First-principles data

MS2 run on ScTaO₄ (space group P4̄m2) finished: harmonic average of the effective mass of holes over crystal directions = 1.254 m₀
GGA-PBE run on FeSi-type RuSi (space group P2₁3), pressure: 6 GPa finished: lattice constant a = 4.693 Å, crystallographic density Dx = 8.297 g cm⁻³, ⟨dNN⟩ = 2.382 Å, shortest Ru nearest-neighbour distance = 2.382 Å, distance from ruthenium to the furthest atom in its first coordination sphere = 2.875 Å, volumetric change = -2.675 % [measured: RuSi (FeSi type, P213) at ambient pressure: density 8.25 g/cm³; RuSi (P213) at ambient pressure: a = 4.701 Å (powder)]
GGA-PBE run on Ta₄NbC₅ (space group R3̄m) finished: lattice constant a = 3.165 Å, unit-cell parameter c = 38.76 Å, crystallographic density Dx = 12.98 g cm⁻³, ⟨dNN⟩ = 2.234 Å
Stillinger-Weber (force field) run on HgZn₃S₂Se₂ (space group Amm2), +1% (010) biaxial strain finished: volume per atom = 22.9 Å³ per atom
GGA-PBE run on double perovskite Cs2AgSbCl6 (space group Fm-3m), -2% uniaxial strain along [001] finished: crystallographic density Dx = 3.704 g cm⁻³, ⟨dNN⟩ = 2.895 Å, shortest Sb nearest-neighbour distance = 2.665 Å, distance from antimony to the furthest atom in its first coordination sphere = 2.678 Å, average Poisson strain = 0.775 %
Stillinger-Weber (force field) run on CdHg4S5 (space group R3m), -1.6% biaxial strain in the (0001) plane finished: volume per atom = 24.6 Å³ per atom
GGA-PBEsol run on Ni₂MnGa (space group Fm3̄m), (111) biaxial strain, ε∥ = +4.5%, ε⊥ = 0 finished: magnetization M = 1.04 μB/atom [measured: unstrained Ni2MnGa (Fm-3m): saturation moment per atom 1.04 μB]
HSE run on CaZnO₂ (space group P3m1) finished: calculated band gap = 2.99 eV